First-principles data

As measured, bulk SiO2 (P42/mnm) has an optical gap of 8.75 eV (single crystal, 290 K, optical absorption threshold). With HSEsol, we obtain for the (110) surface of orthorhombic tridymite (SiO2) in C2221 (t_film = 13.1 Å) a calculated smallest direct gap of 3.171 eV.
With HSE06, we obtain for NaLi2Sc3N3Cl3 in Cm (remark: doubtful: it includes the strain energy of another functional's geometry) a ΔE_mix vs. R3m NaScNCl and R3m LiScNCl of 3.952 meV atom⁻¹.
With r²SCAN, we obtain for the (11-20) surface of CaGeSi in R3m (t_film = 7.8 Å) a DOS within ~0.2 eV of EF of 0.320 states/eV per atom.
With revPBE+D3, we obtain for an atomically thin sheet of ordered Cd0.5Mg0.5Cl2 a valence band maximum below the vacuum level of 8.05 eV.
As measured, ZnSnN2 (Pna21) has a work function of 4.04 eV (film, (001) face, UPS). With LDA, we obtain for the (11-20) surface of ZnSnN2 in P-6m2 (t_film = 5.4 Å) an electron work function of 4.84 eV.
With PBEsol, we obtain for Si3Ge2Sn in P3m1 an a-axis length of 4.016 Å and a lattice parameter c of 9.903 Å.
With PBE, we obtain for the (11-20) surface of CuZn in R-3m (t_film = 3.9 Å) (remark: doubtful: it includes the strain energy of another functional's geometry) a specific surface energy of 1.20 J m⁻².
With PBE, we obtain for P_As (q = 0) (site 2 of 4) in ordered AlP0.25As0.75 in Cm (32 atoms/cell) a mean radial shift ⟨Δr⟩ of the defect's first neighbours (negative if inward) of -0.064 Å and a maximum host-atom displacement of 0.071 Å.
With rSCAN, we obtain for BiSbS3 in C2 a calculated maximum bandgap in the neighbourhood of the Fermi energy of 1.040 eV and a calculated E_gap (HOMO-LUMO) of 1.040 eV.
In the lab, bulk SnO2 (P42/mnm) shows a band gap of 3.6 eV (300 K, optical). With PBE+D3, we obtain for the (001) surface of pyrite-type SnO2 in Pa-3 (10.2 Å film) a calculated band gap of 0.39 eV.
In experiments on bulk La2O3 (P-3m1), the band gap is 6.0 eV (approximate). Calculations on the (11-20) surface of A-La2O3 (t_film = 9.8 Å) with HSE06@PBE yield a calculated band gap of 4.02 eV.
Calculations on Ba2SnRuO6 in P4/mmm with PBEsol yield a DOS within ~0.4 eV of EF of 0.384 states/eV per atom, a spin polarization around the Fermi energy of 0.19 % and a highest spin moment of any atom of 0.640 μB.
Calculations on the (110) surface of CoNiAl2 in Pmm2 (t_film = 4.3 Å) with PBE yield a DOS within ~0.2 eV of EF of 0.914 states/eV per atom.
In experiments on CsHgF3 (Pm-3m), a = 4.57 Å (diffraction). Calculations on cubic perovskite CsHgF3 in Pm-3m with PBE yield an a-axis length of 4.673 Å, a calculated density of 6.355 g/cm3, an average nearest-neighbor distance of 2.530 Å and a mean interatomic distance between mercury and its 6 nearest neighbouring atoms of 2.336 Å.
Calculations on the (110) surface of HfTiO4 in C2/m (10.9 Å film) with PBE yield a conduction band minimum below the vacuum level of 3.97 eV.
Calculations on the (11-20) surface of InAlSb2 in P3m1 (4.5 Å film) with r²SCAN yield a specific surface energy of 0.42 J m⁻².
In the lab, KH (Fm-3m) shows a formation enthalpy of -57.9 kJ/mol, or -0.3 eV/atom (NaCl type, 298 K). With LAK, we obtain for B1 KH (remark: doubtful: it includes the strain energy of another functional's geometry) a ΔEf of -0.33 eV per atom.
With r2SCAN+rVV10, we obtain for the (010) surface of Fe6Co5Ni in Cmmm (t_film = 17.8 Å) a DOS within ~0.2 eV of EF of 0.601 states/eV per atom, a spin polarization around the Fermi energy of -52.57 % and a highest spin moment of any atom of 3.165 μB.
Calculations on the (010) surface of TiNbO4 in Pnc2 (t_film = 9.3 Å) with r²SCAN yield a highest spin moment of any atom of 0.000 μB.
With HSE06, we obtain for a (001)-oriented film of RbBH4 (~10 Å thick, indexed on the ordered crystal's axes) a calculated smallest direct gap of 6.725 eV.
Calculations on the (100) surface of Sr2CuO3 in Immm (t_film = 3.6 Å) with PBE yield an average nearest-neighbor distance of 2.083 Å, a film thickness t from the outermost nuclear positions of 2.407 Å and a smallest interatomic separation of 1.933 Å.
Calculations on a sheet of HfSSe in Cm (2 layers) with PBE+D3(BJ) yield a valence band maximum below the vacuum level of 5.70 eV.
In the lab, Ni3Sn (P63/mmc) shows a volume of 12.89 Å³/atom (diffraction). Calculations on D019 Ni3Sn with LDA yield a cell volume per atom of 12.1 Å3/atom.
With PBE, we obtain for a (001) film of In (about 14 Å thick, with Au for the outermost In) an electron work function of 4.71 eV.